First-principles data

Compound, Space group, System, observed, Method, Remark, Maximum local spin moment [μ_B]
CsHgSb, "P6_3/mmc, #194", "Te at the Sb position, sublattice concentration 1/8", -, PBE0, -, 0.196
LiLa2FeO6, "R-3, #148", "Co at the Fe position, sublattice concentration 1/4", -, DFT-PBEsol, doubtful, 2.179
cesium nickel chloride, "P6_3/mmc, #194", -, "ordered moment = 0.9 μB (for Ni, neutron diffraction)", DFT (LDA), -, 1.367
Zr3GeO8, I-42m, "V substituting for Zr (8-fold site), 1 in 6", -, BLYP, -, 1.002
Li3Sb, P63/mmc, "Mg substituting for Li (9-fold site), 1.85% Mg", -, HSEsol, -, 0.040
In3Ga2AlP6, "P3m1, #156", "neutral missing P atom (site 5 of 6), 36-atom supercell", -, DFT-PBEsol, -, 0.073
TiSiC2, "P6_3mc, #186", "neutral missing Ti atom, 32-atom supercell", -, DFT-PBE, doubtful, 0.242
Ni2MnIn, Fm-3m, "(110) surface, 6.4 Å film", -, DFT-PBE, doubtful: the result may have an error that comes from the set-up or the analysis, 3.712
ScBiFe2O6, R3, -, -, DFT-r2SCAN, not the ground state, 3.846
lithium chromium oxide, "C2/m, #12", -, "LiCrO2 (R-3m): ordered moment = 2.68 μB (for Cr, neutron diffraction)", WC, -, 2.671
ThCr2Si2-type SrCo2P2, I4/mmm, "(101) surface, 3.5 Å film", -, WC, -, 0.737
hexagonal GdH3O3(0001), -, film thickness 9.1 Å, -, DFT-PBE, -, 6.794
RbKRhF6, "F-43m, #216", -, -, DFT-PBEsol, -, 0.679
CsFeS2, Imm2, -, -, DFT-r2SCAN, -, 3.269
scacchite (manganese(II) chloride), -, "isolated sheet, 3 layers thick", -, LDA (VWN)+U, not the ground state, 4.571
Cd2Mn3Te5, "Cm, #8", -, -, DFT-PBEsol, not the ground state, 4.309
Rh3AgCu4, P3m1, -, -, DFT-PBEsol, doubtful, 0.208
CuCrSnS4, Imma, -, -, PBEsol+U, -, 3.114
Mn3Se2Te, "P-3m1, #164", -, -, DFT (LDA), -, 4.435
Sn3PtSe8, P-3m1, "neutral Se vacancy (site 2 of 4), 36-atom cell", -, DFT (LDA), -, 0.001
rutile VO2, P42/mnm, "(001) surface, 4.3 Å film", -, DFT-r2SCAN, -, 0.919
ordered Ge1.5Si1.5N4, "R3, #146", "neutral missing Ge atom, 28-atom supercell", -, DFT-PBEsol, doubtful, 0.269
sodium manganese dioxide, "P-1, #2", -, "ordered moment = 2.92 μB (for Mn, neutron powder diffraction)", DFT-r2SCAN, -, 3.632
Hf3Fe3Pb2Ge, "P-6, #174", -, -, DFT-PBEsol, -, 1.732
NiCu, "P-6m2, #187", "Co at the Cu position, with 5.56% cobalt", -, DFT (LDA), doubtful, 1.614
GeFe2O4, Fd-3m, -, "ordered moment = 3 μB (for Fe, give or take 0.1, in a non-coplanar order with six propagation vectors, by neutron diffraction, on a single crystal)", DFT-HSE06, -, 3.494
TiVO4, Cmmm, "(010) surface, 6.6 Å film", -, DFT-PBE, -, 0.749
CoAg3, Pm-3m, -, -, RPBE, -, 1.835
nickel phosphorus trisulfide, "C2/m, #12", -, "ordered moment = 1.05 μB (monoclinic layered honeycomb, for Ni, quoted from earlier experiment)", DFT-PBE, -, 1.072
Sr2LaRuO6, "R-3, #148", -, -, optB88-vdW, -, 1.896
ordered Ga0.5Al0.5P, "P3m1, #156", "neutral Al-on-P antisite (site 4 of 6), 36-atom supercell", -, DFT-PBE, -, 0.006
MgFeF4, "Cmmm, #65", -, -, DFT-PBEsol, -, 3.575